{"compound": "cubic BN", "system": "biaxial ε_∥ = -1%, (001) plane", "method": "PBE", "static dielectric constant": 7, "experimental value": "unstrained BN (zincblende, F-43m): static permittivity = 7.1"}
{"compound": "La2O3", "space_group": "P6/mmm", "system": "+1% biaxial strain in the (0001) plane", "method": "MACE-MPA-0 (machine-learned potential)", "strain energy per atom [meV atom⁻¹]": 2.368, "direction-averaged in-plane stress σ_ip (positive for tension) [GPa]": 1.639}
{"compound": "N8Pb3Si3", "space_group": "No. 174", "method": "PBE0", "calculated min. direct gap [eV]": 1.952}
{"compound": "WMoS2Te2", "system": "sheet, +1.2% biaxial strain in its plane", "method": "PET-OMAD-S (machine-learned potential)", "strain energy per atom [meV atom⁻¹]": 3.316, "average in-plane stress σ_2D (+ tensile, − compressive) [N/m]": 1.376}
{"compound": "Co6MgP4", "space_group": "No. 187", "system": "uniaxially strained by +2% along [0001]", "method": "r²SCAN", "electronic density of states near the Fermi level (within about 0.4 eV) [states/eV per atom]": 0.548, "strain energy per atom [meV atom⁻¹]": 3.141, "longitudinal stress in uniaxial tension (+) or compression (−) [GPa]": 4.631}
{"compound": "GeSi3", "space_group": "No. 160", "system": "biaxial ε_∥ = +2%, (0001) plane", "method": "PBEsol", "lowest zone-center optical phonon frequency (negative if imaginary) [cm-1]": 88.95}
{"compound": "cubic perovskite O3PbTi", "method": "MACE-MPA-0 (machine-learned potential)", "remark": "without LO-TO splitting", "highest optical phonon frequency at Γ [cm-1]": 458, "experimental value": "O3PbTi (tetragonal, P4mm): highest zone-centre phonon = 794 cm⁻¹ (single crystal, A1(LO3) mode, Raman)"}
{"compound": "Hf5Sr", "space_group": "No. 10", "system": "uniaxially strained by +1.5% along [010]", "method": "r²SCAN", "V/N [Å³/atom]": 25}
{"compound": "inverse trirutile Cr2O6W", "system": "ferromagnetic", "method": "RPBE", "electronic density of states near the Fermi level (within about 0.4 eV) [states/eV per atom]": 0.168, "spin polarization near the Fermi level [%]": 69.87, "maximum spin magnetic moment on a single atom [μ_B]": 2.666, "experimental value": "Cr2O6W (P42/mnm): ordered moment = 2.14 μB (for Cr, 4.2 K)"}
{"compound": "Cr2FeCoO6", "space_group": "R3", "system": "-1% biaxial strain in the (11-20) plane", "method": "PBEsol", "magnetization M [μB per atom]": 1.0}
{"compound": "Al2AsGa6P7", "space_group": "No. 156", "method": "LDA", "harmonic average of the effective mass of holes over crystal directions [m0]": 0.294}
{"compound": "FePd", "space_group": "No. 187", "method": "PBEsol", "mass density [g cm⁻³]": 10.19, "nearest-neighbor distance averaged over all atoms [Å]": 2.634, "unit cell dimension a [Å]": 2.675, "c lattice constant [Å]": 4.268, "average Pd-site bond length (12 nearest neighbors) [Å]": 2.655}
{"compound": "GeO6Si2", "space_group": "No. 5", "system": "biaxial ε_∥ = -3%, (001) plane", "method": "vdW-DF2", "electron band mass [m0]": 0.55}
{"compound": "CuAu2AgSn4", "space_group": "P2/m", "method": "PBEsol", "electronic density of states near the Fermi level (within about 0.2 eV) [states/eV per atom]": 0.332}
{"compound": "O6SnSr2Ti", "space_group": "No. 225", "system": "keeping the Ba2TiSnO6 lattice", "method": "PBEsol", "lowest zone-center optical phonon frequency (negative if imaginary) [cm-1]": -119.2, "mean electronic dielectric constant ε_∞": 5.053, "long-wavelength refractive index n_∞ averaged over polarisation directions": 2.248, "extraordinary minus ordinary refractive index": 0.000}
{"compound": "Al4As3P", "space_group": "No. 25", "system": "biaxial ε_∥ = +1.5%, (001) plane", "method": "r²SCAN", "remark": "doubtful", "electron band mass [m0]": 0.33}
{"compound": "TiMoAl6", "space_group": "P4/mmm", "system": "-3.6% biaxial strain in the (001) plane, other dimensions held", "method": "PBEsol", "nearest-neighbor distance averaged over all atoms [Å]": 2.583, "d_min(Mo–first shell) [Å]": 2.583, "distance from Mo to its farthest first-shell neighbor [Å]": 2.803}
{"compound": "NaScTe2", "space_group": "No. 140", "system": "keeping the NaAlTe2 lattice", "method": "PBE", "remark": "doubtful", "electron band mass [m0]": 1.03}
{"compound": "CdCu2", "space_group": "I4/mmm", "method": "r2SCAN+rVV10", "ΔE_f [eV per atom]": 0.1, "experimental value": "CdCu2 (MgZn2 type (C14), P63/mmc): formation enthalpy = -6.4 kJ/mol (298 K)"}
{"compound": "GeSi3Sn3", "space_group": "No. 8", "system": "strained +1.5% in shear between [001] and [010]", "method": "r²SCAN", "strain energy per atom [meV atom⁻¹]": 0.891, "shearing stress (τ) [GPa]": 0.723}
{"compound": "Ge2NiPt", "space_group": "No. 11", "system": "biaxial ε_∥ = +1.5%, (001) plane", "method": "optB88-vdW", "calculated band gap E_g [eV]": 0.0}
{"compound": "GeSeSn2Te2", "space_group": "No. 164", "method": "PET-OMat-S (machine-learned potential)", "lowest zone-center optical phonon frequency (negative if imaginary) [cm-1]": -58.24}
{"compound": "Al2LaLuO6", "space_group": "No. 121", "method": "HSE06", "calculated band gap E_g [eV]": 5.4}
{"compound": "D022 Al3Ta", "method": "PW91", "V/N [Å³/atom]": 16, "experimental value": "volume = 15.75 Å³/atom (293 K, diffraction)"}
{"compound": "BiFeI", "space_group": "No. 31", "method": "PBE", "calculated band gap E_g [eV]": 0.0}
{"compound": "As2MgO6", "space_group": "No. 136", "method": "PBEsol", "harmonic average of the effective mass of holes over crystal directions [m0]": 1.518, "polycrystalline shear modulus in the Voigt-Reuss-Hill approximation [GPa]": 108.8, "polycrystalline Young's modulus (Hill) [GPa]": 275.6, "elastic tensor component C11 [GPa]": 248.7, "elastic tensor component C12 [GPa]": 177.6}
{"compound": "SrFe2ZrO6", "space_group": "P4/mmm", "system": "at 12 GPa", "method": "PBEsol", "V/N [Å³/atom]": 10}
{"compound": "Ba2O6SnTi", "space_group": "No. 123", "system": "biaxial ε_∥ = +2.4%, (001) plane", "method": "PET-MAD-S 1.6+D3(BJ) (machine-learned potential)", "V/N [Å³/atom]": 14}
{"compound": "BGaS2", "space_group": "No. 187", "system": "biaxial ε_∥ = +1.2%, (0001) plane", "method": "LDA", "V/N [Å³/atom]": 17}
{"compound": "CaCl2-type Br2Ca", "method": "PBEsol", "remark": "without LO-TO splitting", "highest optical phonon frequency at Γ [cm-1]": 211}
{"compound": "ReO3-type AlF3", "system": "uniaxially strained by -1.5% along [001]", "method": "HSE06@PBE", "calculated min. direct gap [eV]": 10.88, "experimental value": "unstrained AlF3 (R-3c): band gap = 11.0 eV (approximate value)"}
{"compound": "Al2NbO6Sr", "space_group": "No. 155", "method": "SevenNet-0 (machine-learned potential)", "remark": "without LO-TO splitting", "highest optical phonon frequency at Γ [cm-1]": 805}